Q: What does SevenNet-l3i5 (machine-learned potential) give for cubic perovskite cesium cadmium bromide (Pm-3m)?
A: The V/N is 36 Å^3/atom.
Experiment gives it a volume of 30.28 Å³/atom (diffraction).